Simulation summary

Mg2Pb3S3Se2 in R-3m, -2% biaxial strain in the (10-10) plane | LDA | theoretical energy gap 0.4 eV
Pt5Pd3 in R-3m | MS0 | V/N 15 Å³ per atom
MoNb2CN2 in I4/mmm | rev-vdW-DF2 | average DOS within approximately ±0.2 eV of the Fermi level 0.543 states/eV per atom
Sr2PtH4 in I4/mmm, -2% biaxial strain in the (001) plane | optB88-vdW | lowest zone-center optical phonon frequency (negative if imaginary) 88.93 cm⁻¹
KIrSe2 in P-3m1 | r²SCAN | hole effective mass (harmonic mean over directions) 0.950 m₀
NbPt2 in I4/mmm | optB86b-vdW | ΔHf -0.7 eV per atom
CoNi3 in R-3m, +1.6% biaxial strain in the (0001) plane | r2SCAN+rVV10 | theoretical energy gap 0.0 eV
LiSrAs in P4/nmm | GAM | ΔHf -0.6 eV per atom
M-type LuTaO4, -1% uniaxial strain along [001] | PET-MAD-S 1.6 (machine-learned potential) | energy relative to the unstrained structure 1.083 meV atom⁻¹ | σ (uniaxial, tension positive) -2.886 GPa
TiAu4 in I4/m | PET-OMAD-S (machine-learned potential) | V/N 16 Å³ per atom
Ga3AlP2Bi2 in R3m | LDA | V/N 25 Å³ per atom
BaHgAsH in P4/nmm | PET-MAD-S 1.6 (machine-learned potential) | V/N 23 Å³ per atom
W2B3 in Imm2 | GGA-PBEsol | longitudinal wave velocity of the polycrystalline aggregate 6.921 km/s | polycrystalline transverse sound velocity 4.162 km/s | elastic Debye temperature θD 644.6 K
BaZrO3 in I4/mcm, +3% biaxial strain in the (001) plane | GGA-PBEsol | lattice strain perpendicular to the (001) planes -1.510 %
TiNb2CN2 in I4/mmm | GAM | V/N 11 Å³ per atom
NaFeO6I in P312 | evGW0@r2SCAN | theoretical energy gap 2.3 eV
Ti2InN MAX phase | r²SCAN | phonon-limited in-plane resistivity ρab at 300 K 32.91 micro-ohm cm | phonon-limited resistivity along the c axis at 300 K 36.25 micro-ohm cm | electron-phonon mass enhancement parameter λ 0.449 | electron mean free path λ (300 K) 6.461 nm
Zn6Te5S in Cm | LDA (remark: doubtful: it includes the strain energy of another functional's geometry) | enthalpy of mixing ΔH_mix from the R-3m end members ZnTe and ZnS 12.86 meV atom⁻¹
layered LiNbO2, -1% uniaxial strain along [11-20] | r2SCAN+D3(BJ)-ATM | theoretical Eg^dir 1.784 eV
KNbSe3 in Amm2 | HSEsol | theoretical energy gap 0.0 eV
TiFeCoSi in F-43m, +0.75% biaxial strain in the (001) plane | WC | magnetic moment per atom 0.2 μB per atom [experiment: unstrained TiFeCoSi (F-43m): saturation moment per atom 0.3108 μB (magnetometry)]
InVO4-V | r²SCAN | mean bond length between the V site and its 6 nearest neighbours 1.895 Å
Ga4NAs2Sb in I-42m, at 1 GPa | MACE-MPA-0 (machine-learned potential) (remark: without LO-TO splitting) | maximum zone-center phonon frequency (no LO-TO splitting) 348 cm⁻¹
BaLa2ZnTe5 in I4/mcm | r²SCAN (remark: doubtful) | mean electronic dielectric constant ε∞ 8.969 | long-wavelength index of refraction (isotropic average) 2.995
SrHg3F8 in Pm-3m | GGA-PBEsol | theoretical energy gap 1.6 eV
HfSi in Fm-3m | MS2 | average DOS within approximately ±0.2 eV of the Fermi level 0.266 states/eV per atom | average electron speed at the Fermi level 4.621 10⁵ m/s
CuGeSbTe in R3m, +3.6% shear strain between [0001] and [11-20] | TASK | average DOS within approximately ±0.2 eV of the Fermi level 0.133 states/eV per atom
Cu3SbS4 in P-43m | HSE (remark: doubtful) | theoretical Eg^dir 0.632 eV [experiment: Cu3SbS4 (famatinite, I-42m): band gap 0.74 eV (298 K)]
K2InLiTeSe in I212121 | AM05 (remark: doubtful: it includes the strain energy of another functional's geometry) | ΔHf -0.7 eV per atom
PbHg3ZnS5 in R3m | rVV10 (remark: doubtful: it includes the strain energy of another functional's geometry) | ΔHf -0.3 eV per atom
ScInGa2N4 in R-3m, +2.4% biaxial strain in the (0001) plane | PET-OMAD-S (machine-learned potential) | energy relative to the unstrained structure 16.88 meV atom⁻¹ | average of the two in-plane principal stresses (tension taken as positive) 10.13 GPa
Bi2VO5 in Cmc21 | GGA-PBEsol | density 7.570 g/cm3 | mean nearest-neighbour distance 1.970 Å | a 15.55 Å | length of lattice vector b 5.607 Å | unit cell dimension c 5.523 Å | mean bond length between the V site and its 4 nearest neighbours 1.768 Å